DFT results

When YInAlN3 (space group Amm2) is calculated with PET-OMat-S (machine-learned potential), the mean atomic volume is 13 A^3/atom.
When PtS2 (space group P-3m1) (+2% biaxial strain in the (0001) plane, other dimensions held) is calculated with r²SCAN+rVV10 (remark: doubtful: it relaxed to a cell whose proportions differ from the given one's by over 8%), the lowest zone-centre optic mode frequency (negative when imaginary) is 292.8 1/cm.
When hafnium tetrachloride (space group P2/c) is calculated with PBE+D3(BJ), the cell length a is 6.307 angstrom, the unit-cell parameter b is 7.388 angstrom, the cell parameter along the c axis is 6.175 angstrom, the density is 3.899 g cm⁻³, the nearest-neighbor distance averaged over all atoms is 2.376 angstrom and the conventional-cell β is 108.5 degrees. Experimentally, it has a = 6.327, b = 7.377, c = 6.2 Å (diffraction, on the paper's own axes) and a density of 3.9 g/cm³.
When carbon (space group R-3m) (-1% biaxial strain in the (0001) plane) is calculated with GFN1-xTB (tight binding), the E_strain is 8.263 meV atom⁻¹ and the average in-plane normal stress (+ tensile, − compressive) is -15.76 GPa.
When HZO (space group Pban) is calculated with PBEsol (remark: doubtful), the static k value is 59. In the lab, Hf0.5Zr0.5O2 (orthorhombic Pca2_1 (ferroelectric), Pca21) shows a static permittivity of 32 (film, 10 nm, 300 K, capacitance-electric field measurement).
We ran SevenNet-l3i5 (machine-learned potential) on InGaPBi (space group Cm) and found that its lowest zone-centre optic mode frequency (negative when imaginary) is 27.88 1/cm.
We ran r2SCAN on NaBiTe2 (space group Fdd2) and found that its calculated energy gap is 1.1 eV.
We ran optB88-vdW on cubic Laves phase ZrV2 and found that its electronic density of states at the Fermi level N(E_F) is 1.954 states/eV per atom.
We ran rigid-ion Morse (force field) on GeSiO4 (space group Cmmm) (+2.4% uniaxial strain along [001], other dimensions held) and found that its E_strain is 8.578 meV atom⁻¹ and its stress along the uniaxial loading direction (positive for tension) is 12.46 GPa.
We ran LDA on Fe9CoPd2 (space group P4/mmm) and found that its density of electronic states g(E) within roughly 0.4 eV on either side of the Fermi level is 1.050 states/eV per atom, its spin polarisation of the electronic states near the Fermi level is -29.67 % and its maximum spin magnetic moment on a single atom is 2.708 μ_B.
We ran vdW-DF-cx on W4S5Se3 (space group P3m1) and found that its reciprocal of the direction-averaged inverse hole effective mass is 0.813 m₀.
When Sr2YFe4O8 (space group Cmmm) is calculated with PBE+U, the net magnetization is 0.1 μ_B/atom.
When Sn7Si9 (space group R3m) (-4.5% biaxial strain in the (0001) plane) is calculated with SevenNet-l3i5 (machine-learned potential), the mean atomic volume is 25 A^3/atom.
When GST (space group P1) (P1 order with 44% unlike pairs) is calculated with PW91 (remark: doubtful: it includes the strain energy of another functional's geometry), the energy relative to the Cm ordering is -0.713 meV atom⁻¹.
We ran PBE0 on BaSc2TiO6 (space group R32) (at 10 GPa) and found that its calculated minimum direct band gap is 4.205 eV.
When willemite-II Si3N4 (space group I-43d) is calculated with PBEsol, the mean atomic volume is 10 A^3/atom. In the lab, Si3N4 (P63/m) shows a volume of 10.40 Å³/atom (295 K, diffraction).